Calculated properties

SrCo6As2 (P4/mmm); DFT-PBEsol; volume: 14.2 Å³ per atom
IrNi (Pm-3m); DFT-PBEsol; volume: 12.2 Å³ per atom
Ru5Co2 (C2/m), spins parallel; DFT (LDA); volume: 12.4 Å³ per atom
Ti4FeRh (P4/mmm), uniaxially strained by -1.5% along [110]; PET-OMat-S (machine-learned potential); volume: 14.7 Å³ per atom
Nb3FeCu (Fmmm), -2.25% biaxial strain in the (001) plane; DFT-r2SCAN; volume: 15.6 Å³ per atom
Ta (tantalum) (Im-3m); DFT-r2SCAN; volume: 18.1 Å³ per atom [observed: volume = 18.06 Å³/atom (diffraction)]
Cs4Mg2Cd2Sb3As (Fmm2); DFT-r2SCAN; volume: 35.6 Å³ per atom
In3Ga4P6As (Cm); PET-OMat-S (machine-learned potential); volume: 23.6 Å³ per atom
MnPdNiGa (I-4m2); DFT (LDA); volume: 12.5 Å³ per atom
Ga2In2B2AsSb5 (Pmm2), 3 GPa; DFT-PBEsol; volume: 24.3 Å³ per atom
Pb2Cd3SnTe6 (P3m1); DFT-r2SCAN; volume: 30.9 Å³ per atom
LiAuH2S2 (Pm), at 12 GPa; optB86b-vdW; volume: 12.0 Å³ per atom
ordered MnSi0.5Ge0.5 (P21); DFT-PBEsol; volume: 11.8 Å³ per atom
rhombohedral bismuth (R-3m), (10-10) plane strained biaxially by +2%; DFT-PBEsol; volume: 35.1 Å³ per atom [observed: unstrained Bi (R-3m): volume = 35.39 Å³/atom (diffraction)]
Cr3Mo3Si2 (R-3), uniaxially strained by +1% along [1-100]; DFT-PBEsol; volume: 12.9 Å³ per atom
Na2Zn2GeSn (P-6m2); DFT-r2SCAN; volume: 21.2 Å³ per atom
KAlSeTe (P2221); DFT-r2SCAN; volume: 32.4 Å³ per atom
BaCa4Te3Se2 (Cm); DFT-HSE06; volume: 32.0 Å³ per atom
SrHfO3 (Cmcm), -1% uniaxial strain along [100]; DFT-HSE06; volume: 20.8 Å³ per atom
Sr3Ca3HfO8 (C2/m), uniaxially strained by -2% along [001]; DFT-HSE06; volume: 15.8 Å³ per atom
SbSO (I4/mmm); SevenNet-l3i5 (machine-learned potential); volume: 18.1 Å³ per atom
CsAuO (I4/mmm); optB88-vdW; volume: 27.4 Å³ per atom [observed: volume = 26.54 Å³/atom (diffraction)]
Co2PtCu4 (P1); DFT-r2SCAN; volume: 12.1 Å³ per atom
Ba2Bi2O5 (P21/c), 4.5 GPa; DFT-PBEsol; volume: 16.9 Å³ per atom